Computed values

Mg3NH3 (Pm-3m) was studied in DFT (PBEsol), where its formation energy equals -0.50 eV/atom.
Within PBE0, Al2NP (R3m, #160) (Pm ordering, 50% unlike pairs) is found to have a calculated band gap of 0.96 eV.
A 2D sheet of CoCrS2Br2 was studied in revPBE, where its largest spin moment on one atom equals 2.762 μB.
Within SevenNet-l3i5 (machine-learned potential), SnSi4C2Ge3 (Cm, #8) is found to have a shear modulus (Hill average) of 32.68 GPa, a Young's modulus (Hill average) of 88.16 GPa, a Poisson's ratio (Hill average) of 0.349, a Vickers hardness (empirical estimate) of 4.934 GPa, a longitudinal speed of sound in a polycrystal of 5.623 km/s and a transverse speed of sound in a polycrystal of 2.709 km/s.
Hg2SSe (Cm) was studied in PET-OMat-S (machine-learned potential), where its energy relative to the Cm order equals 1.550 meV/atom.
Within DFT (PBE), HgGa2S4 (I-4, #82) (using the HgGa2Se4 cell parameters) is found to have a shear modulus (Hill average) of 18.89 GPa, a Young's modulus (Hill average) of 44.25 GPa, an elastic constant C11 of 38.38 GPa, an elastic constant C12 of 11.75 GPa and an elastic constant C13 of 14.77 GPa.
alpha-CsPbI3 was studied in DFT (PBE), where its hole mass (harmonic mean over directions) equals 0.151 m_e.
Ga4NPSb2 (R3m, #160) was studied in DFT (PBE), where its formation energy equals 0.01 eV/atom.
Within PBE+D3(BJ), K3Cl2Br (P-6m2, #187) is found to have a volume of 32.4 Å³/atom.
Within DFT (PBEsol), SbNbO4 (P-1, #2) (using the AsNbO4 cell parameters) (remark: without LO-TO splitting) is found to have a highest zone-center phonon of 884 cm-1.
4H-SiC (relaxed from P63mc polymorph 1) was studied in DFT (PBEsol), where its lowest optical phonon at the zone centre (negative if imaginary) equals 188.6 cm⁻¹, its mean electronic relative permittivity equals 7.209, its long-wavelength refractive index (mean over directions) equals 2.685 and its birefringence (extraordinary less ordinary index) equals 0.059. As measured, it has an electronic permittivity of 6.56 (4H, in the basal plane) and a refractive index of 2.7 (4H, 298 K). As measured, SiC (4-layer polytype, P63mc) has a size of the birefringence of 0.0543 (doped, at 584 nm, interference fringes in a prism).
Sn2Mo2S3Te5 (Pm) was studied in PET-OMat-S (machine-learned potential) (remark: doubtful: it includes the strain energy of another functional's geometry), where its formation energy equals -0.25 eV/atom.
Within DFT-LDA, ZrMoN2 (P-6m2, #187) is found to have a density of states within about 0.2 eV of the Fermi level of 0.438 states/eV per atom and a mean Fermi velocity of 2.442 10⁵ m/s.
Within DFT (PBEsol), CoAgAl2 (P4/mmm, #123) ((001) in-plane biaxial strain of -3.6%, no out-of-plane cell relaxation) is found to have a density of states within about 0.2 eV of the Fermi level of 0.399 states/eV per atom, a spin polarisation near the Fermi level of 12.36 %, a largest spin moment on one atom of 0.377 μB, an energy relative to the unstrained cell of 38.83 meV/atom and a mean in-plane stress, positive in tension of -13.60 GPa.
CdSnI4 (C2/m) was studied in DFT-LDA, where its bulk modulus equals 18 GPa.
Within DFT (PBEsol), Mg3Zn3W2N8 (Pm, #6) is found to have a hole mass (harmonic mean over directions) of 1.361 m_e, a shear modulus (Hill average) of 58.27 GPa, a Young's modulus (Hill average) of 153.9 GPa, a Poisson's ratio (Hill average) of 0.321 and a longitudinal speed of sound in a polycrystal of 5.955 km/s.
Within DFT-LDA, WN (P6_3mc, #186) (+1% isotropic strain within the (0001) plane) is found to have a calculated band gap of 0.00 eV.
Zn6SSe5 (P3m1, #156) was studied in DFT (PBEsol), where its hole mass (harmonic mean over directions) equals 0.263 m_e.
Within DFT (PBEsol), Hf3ZrC4 (Pm-3m, #221) is found to have a Poisson's ratio (Hill average) of 0.201, a longitudinal speed of sound in a polycrystal of 6.639 km/s, a transverse speed of sound in a polycrystal of 4.060 km/s and an elastic Debye temperature of 577.6 K.
Within DFT-LDA, Cr (I-43m) is found to have a density of states within about 0.4 eV of the Fermi level of 1.250 states/eV per atom and a largest spin moment on one atom of 0.000 μB. Experiment gives Cr (bcc, Im-3m) an ordered moment of 0.59 μB (for Cr, antiferromagnetic, bulk).
Within rigid-ion Morse (force field), SrSnO3 (Pm-3m, #221) (using the SrTiO3 cell parameters) (remark: without LO-TO splitting) is found to have a highest zone-center phonon of 883 cm-1.
MgHgO10 (C2/m, #12) was studied in DFT (PBEsol), where its formation energy equals 0.20 eV/atom.
LaYSc2O6 (P-3m1, #164) (+3% isotropic strain within the (10-10) plane) was studied in mBJ, where its hole mass (harmonic mean over directions) equals 2.019 m_e.
Within r2SCAN meta-GGA, rutile SnO2 (P42/mnm) is found to have a formation energy of -1.90 eV/atom. Experimentally, SnO2 (P42/mnm) has a formation enthalpy of -577.63 kJ/mol (tetragonal, 298 K).